DFT results

A (112̄2) slab of CdI2-type TiCl₂ (terminated by half a plane of Cl, with Ti, 2 Cl and Ti beneath, from the bulk band edges) was studied in r²SCAN+U+rVV10, where its conduction band minimum below the vacuum level equals 2.9 eV.
A (100) slab of ordered Cd₀.₂₅Zn₀.₇₅Se (P4̄3m, cubic) (terminated by half a plane of Zn, with 2 Se beneath, from the bulk band edges) was studied in DFT (r2SCAN), where its conduction band minimum below the vacuum level equals 4.1 eV.
Within hybrid DFT (HSE06), a (201̄) slab of PdSiSe₃ (C2/m, monoclinic) (Se-terminated, with Pd beneath, from the bulk band edges) is found to have a conduction band minimum below the vacuum level of 4.3 eV.
Within r²SCAN+U, a (110) slab of FeCo₂O₄ (Imma, orthorhombic) (terminated by half a plane of Co, with CoFeO₄ beneath, from the bulk band edges) is found to have a conduction band minimum below the vacuum level of 3.7 eV.
Within r²SCAN+U, a (0001) slab of V₂Al₄O₉ (P3̄c1, trigonal) (Al-terminated, with 3 O and Al beneath, from the bulk band edges) is found to have a conduction band minimum below the vacuum level of 3.6 eV.
A (101) slab of CrLaS₃ (Pnma, orthorhombic) (S-terminated, with La beneath, from the bulk band edges) was studied in DFT (r2SCAN), where its conduction band minimum below the vacuum level equals 4.7 eV.
Within DFT (r2SCAN), a (011̄2) slab of PdCa₄O₆ (R3̄c, rhombohedral) (terminated by half a plane of Ca, with O beneath, from the bulk band edges) is found to have a conduction band minimum below the vacuum level of 1.3 eV.
Within DFT (r2SCAN), a (001) slab of Cr₂Na₂O₇ (P1̄, triclinic) (Na-terminated, with Na and 3 O beneath, from the bulk band edges) is found to have a conduction band minimum below the vacuum level of 4.2 eV.
A (101) slab of ordered AlSb₀.₅As₀.₅ (I4̄2d, tetragonal) (terminated by half a plane of Al, with Sb beneath, from the bulk band edges) was studied in r²SCAN+rVV10, where its conduction band minimum below the vacuum level equals 3.6 eV.
Within DFT (r2SCAN), a (112̄0) slab of AgTi₂P₃O₁₂ (R3̄c, rhombohedral) (terminated by 4 O, with P and 2 P beneath, from the bulk band edges) is found to have a conduction band minimum below the vacuum level of 6.6 eV.
Within DFT (r2SCAN), a (311) slab of IrVGe (F4̄3m, cubic) (V-terminated, with Ge beneath, from the bulk band edges) is found to have a conduction band minimum below the vacuum level of 4.2 eV.
Within hybrid DFT (HSE06), the (001) surface of BeCdGe2As4 (I-4) (ending in half a plane of As over CdGe, from the bulk band edges) is found to have a conduction band minimum below the vacuum level of 4.2 eV.
A (021) slab of PtGeSe (Pca2₁, orthorhombic) (Se-terminated, with Pt, Se, half a plane of Ge, Pt and Se beneath, from the bulk band edges) was studied in DFT (r2SCAN), where its conduction band minimum below the vacuum level equals 4.8 eV.
Within DFT (r2SCAN), a (011) slab of CrN (Immm, orthorhombic) (terminated by half a plane of N, with Cr beneath, from the bulk band edges) is found to have a conduction band minimum below the vacuum level of 5.7 eV.
As measured, InSe (layered, R3m) has an electron affinity of 4.45 eV (few layers). Within hybrid DFT (HSE06), the (0001) surface of γ-InSe (R3m) (ending in Se over In, from the bulk band edges) is found to have a conduction band minimum below the vacuum level of 4.5 eV.
Within r²SCAN+rVV10, a (010) slab of Zn₂MgTe₃ (Cc, monoclinic) (MgZnTe₂-terminated, with MgZnTe₂ beneath, from the bulk band edges) is found to have a conduction band minimum below the vacuum level of 3.4 eV.
Within hybrid DFT (HSE06), a (001) slab of MnCaGe (P4/nmm, tetragonal) (Ca-terminated, with Ge beneath, from the bulk band edges) is found to have a conduction band minimum below the vacuum level of 1.8 eV.
Measurements on CdSe (hexagonal, P63mc) find an electron affinity of 4.95 eV. A (101̄0) slab of CdSe (P6₃mc, hexagonal) (terminated by half a plane of Cd₂Se₂, with CdSe beneath, from the bulk band edges) was studied in hybrid DFT (HSE06), where its conduction band minimum below the vacuum level equals 4.8 eV.
Within hybrid DFT (HSE06), a (100) slab of Zr₂O₉As₂ (C2/m, monoclinic) (ZrO₃-terminated, with O beneath, from the bulk band edges) is found to have a conduction band minimum below the vacuum level of 2.0 eV.
Within r²SCAN+rVV10, a (055̄4) slab of InGdBa₃S₆ (R3̄c, rhombohedral) (S-terminated, with S and S beneath, from the bulk band edges) is found to have a conduction band minimum below the vacuum level of 2.5 eV.
A (011) slab of VBiCaO₅ (Pbca, orthorhombic) (O-terminated, with O, CaV, O, O and BiO₂ beneath, from the bulk band edges) was studied in hybrid DFT (HSE06), where its conduction band minimum below the vacuum level equals 2.7 eV.
A (010) slab of PtNa₂Se₂ (Cmc2₁, orthorhombic) (Se-terminated, with Na beneath, from the bulk band edges) was studied in DFT (r2SCAN), where its conduction band minimum below the vacuum level equals 3.2 eV.
A (001) slab of Ta₃LaO₉ (Pnma, orthorhombic) (terminated by 2 Ta, with O beneath, from the bulk band edges) was studied in DFT (r2SCAN), where its conduction band minimum below the vacuum level equals 2.6 eV.
Within hybrid DFT (HSE06), a (021) slab of Pt₃CoO₆ (Cmmm, orthorhombic) (terminated by 2 O, with O beneath, from the bulk band edges) is found to have a conduction band minimum below the vacuum level of 4.7 eV.
Within hybrid DFT (HSE06), the (102) surface of Lu2MoO6 (I-42m) (ending in O (out of LuO2) over LuO (out of LuO2) and MoO2, from the bulk band edges) is found to have a conduction band minimum below the vacuum level of 3.0 eV.
Within hybrid DFT (HSE06), a (100) slab of NiMg₇O₈ (P4/mmm, tetragonal) (Mg₃NiO₄-terminated, with Mg₄O₄ beneath, from the bulk band edges) is found to have a conduction band minimum below the vacuum level of 0.5 eV.
Within hybrid DFT (HSE06), a (010) slab of SrKPS₄ (Pnma, orthorhombic) (terminated by half a plane of S, with KSrPS₂ beneath, from the bulk band edges) is found to have a conduction band minimum below the vacuum level of 2.7 eV.
In the lab, Te (P3121) shows an electron affinity of 4.6 eV. Within hybrid DFT (HSE06), the (10-11) surface of trigonal Te (P3121) (ending in Te over Te and Te, from the bulk band edges) is found to have a conduction band minimum below the vacuum level of 4.6 eV.
Within DFT (r2SCAN), the (21-34) surface of Y3ZrO6 (R-3) (ending in Y over YO2, Y and Zr2O8, from the bulk band edges) is found to have a conduction band minimum below the vacuum level of 2.8 eV.
The (100) surface of elpasolite Rb2NaYF6 (Fm-3m) (ending in half a plane of Rb2F2 over NaYF4, from the bulk band edges) was studied in DFT (r2SCAN), where its conduction band minimum below the vacuum level equals -0.2 eV.
Within hybrid DFT (HSE06), a (100) slab of Bi₄Au₃La₃ (I4̄3d, cubic) (terminated by 2 Bi, with La₂Au₂ beneath, from the bulk band edges) is found to have a conduction band minimum below the vacuum level of 3.7 eV.
A (001) slab of GdNaO₂ (I4₁/amd, tetragonal) (O-terminated, with NaGd beneath, from the bulk band edges) was studied in DFT (r2SCAN), where its conduction band minimum below the vacuum level equals 0.1 eV.